Be2AsBr (I-42d)
functional: r2SCAN+rVV10
mean atomic volume: 18.5 A^3/atom

hexagonal WSi$_{2}$
functional: hybrid DFT (HSE06)
mean atomic volume: 13.3 A^3/atom
experiment: WSi2 (I4/mmm): volume 13.48 Å³/atom (diffraction)

HfPd2Pt6 (Immm)
functional: DFT (r2SCAN)
mean atomic volume: 15.6 A^3/atom

Zn$_{7}$CdAs$_{8}$O$_{28}$ (P1)
functional: DFT-PBEsol
mean atomic volume: 12.0 A^3/atom

ZrAg$_{2}$SiO$_{5}$ (Pnna)
functional: DFT (r2SCAN)
mean atomic volume: 12.8 A^3/atom

Fe$_{15}$CdMgGe$_{7}$O$_{32}$ (R3m)
functional: r2SCAN+U
mean atomic volume: 10.8 A^3/atom

Pd13Be11Ga2 (P4/mmm)
functional: DFT (r2SCAN)
mean atomic volume: 11.6 A^3/atom

TiZrGaZn$_{6}$O$_{4}$N$_{5}$ (Cc)
functional: hybrid DFT (HSE06)
mean atomic volume: 12.4 A^3/atom

Cs4Ta3Ni3As6 (C222)
functional: r2SCAN+rVV10
mean atomic volume: 37.4 A^3/atom

Nb$_{4}$C$_{2}$SeCl$_{2}$ (R3m)
functional: optB86b-vdW
mean atomic volume: 15.8 A^3/atom

ScHf4N4 (I4/m)
functional: DFT (r2SCAN)
mean atomic volume: 12.9 A^3/atom

Si$_{4}$Te$_{5}$Se$_{3}$ (I-4c2)
functional: DFT (r2SCAN)
mean atomic volume: 33.2 A^3/atom

CuAlTe2 (P-3m1)
functional: DFT (r2SCAN)
mean atomic volume: 28.9 A^3/atom

V$_{2}$Tl$_{4}$O$_{7}$ (P-3m1)
functional: DFT (r2SCAN)
mean atomic volume: 18.3 A^3/atom
experiment: volume 18.17 Å³/atom (293 K, diffraction)

Sc$_{4}$CsB$_{4}$O$_{2}$N (R3m)
functional: DFT (r2SCAN)
mean atomic volume: 12.2 A^3/atom

Na2BiCu4O8 (P2/c)
functional: DFT (r2SCAN)
mean atomic volume: 12.7 A^3/atom

Zn$_{2}$Pd$_{2}$NiSr$_{5}$ (Pnma)
functional: DFT (r2SCAN)
mean atomic volume: 28.6 A^3/atom

Be$_{2}$Sr$_{3}$Ba$_{3}$O$_{8}$ (R32)
functional: DFT (r2SCAN)
mean atomic volume: 16.1 A^3/atom

AgYPoO (P4/nmm)
functional: DFT (r2SCAN)
mean atomic volume: 21.4 A^3/atom

CsNa2AlO3 (C2/m)
functional: DFT (r2SCAN)
mean atomic volume: 16.1 A^3/atom

Ag$_{3}$AuIn$_{2}$S$_{6}$O$_{24}$ (P-1)
functional: r2SCANh
mean atomic volume: 13.5 A^3/atom

Sr$_{10}$As$_{6}$O$_{26}$ (P-6)
functional: r2SCAN+rVV10
mean atomic volume: 15.3 A^3/atom

Cu$_{7}$Ge$_{2}$ (Im-3m)
functional: DFT (r2SCAN)
mean atomic volume: 12.3 A^3/atom

Mn$_{2}$B (Cmcm)
functional: DFT (r2SCAN)
mean atomic volume: 10.1 A^3/atom
experiment: Mn2B (I4/mcm): volume 9.29 Å³/atom (diffraction)